Simulation summary

tetragonal Bi1 N1 Sr4 Te1 in P4/nmm, temperature: 600, carriers: holes, doping: 19 by phonons at Γ and the response to a field (r²SCAN+rVV10) → zero-frequency dielectric constant ε(0) given to AMSET 16.6, effective polar-optical-phonon (POP) energy 23 meV
cubic antiperovskite Mg3SbN by r2SCAN → highest principal lattice thermal conductivity (LTC) at 300 K from an r2SCAN phonon BTE calculation 8.80 W/m·K
monoclinic Ag2 Mg1 Sr2 in C2/c by r2SCAN → magnetic moment per atom 0.00 Bohr magnetons per atom
monoclinic Na3 O6 Sb1 Sr2 in C2/m by PBE0 → calculated min. direct gap 4.76 eV, ρ 4.40 g cm⁻³, decomposition energy (negative if stable) 9 meV/atom
monoclinic Eu2 S4 Si1 in P2_1/m by HSE06 → calculated band gap Eg 1.98 eV
CdSc2Se4 in Fd-3m by r²SCAN+rVV10 → magnetic moment per atom 0.00 Bohr magnetons per atom
cubic Ba2 O6 Sb1 Sm1 in Fm-3m by r²SCAN+rVV10 → bulk modulus B 145 GPa
hexagonal C2 Hf4 N1 Zn1 in P6_3/mmc by r2SCAN → magnetic moment per atom 0.00 Bohr magnetons per atom
hexagonal Mo1 N2 in P-6m2 by Boltzmann equation in r²SCAN → r2SCAN BTE coherent share of κ_lat at 300 K 0.01 %, ratio of largest to smallest principal lattice thermal conductivity at 300 K from the phonon Boltzmann equation at the r²SCAN level 1.27, worst-direction phonon thermal conductivity kph at 300 K (Boltzmann transport, r2SCAN) 143.19 W/m·K, r2SCAN BTE mode-averaged phonon linewidth normalized by frequency at 300 K 0.20 %, average κL (r2SCAN, 300 K) 155.8 W/m·K
Ca2CdSb2 in Pnma by r²SCAN+rVV10 → highest principal lattice thermal conductivity (LTC) at 300 K from an r2SCAN phonon BTE calculation 0.96 W/m·K
monoclinic CuC4N2H4Cl2 in C2/m by r²SCAN+rVV10 → mean atomic volume 11.2 Å3/atom [observed: volume 11.75 Å³/atom (295 K, diffraction)]
SrZnOSe in P63mc, temperature: 600, bands: hse06, carriers: holes, doping: 19 by AMSET without the carriers' screening of phonons (r²SCAN's bands fitted to HSE06's, without spin-orbit coupling) → AMSET-predicted Seebeck coefficient α at nh = 10¹⁹ cm⁻³ and T = 600 K 452 μV K⁻¹, p-type PF_max (AMSET, 600 K) 6.3 μW/(cm K²), peak thermoelectric power factor (PF) for holes along the most favorable axis calculated with AMSET at 600 K 8.7 μW/(cm K²), ratio of the maximum p-type power factor along the best axis to the worst-axis power factor at the same carrier concentration (AMSET, 600 K) 5.7, peak p-type ZT at 600 K with an assumed lattice thermal conductivity 0.29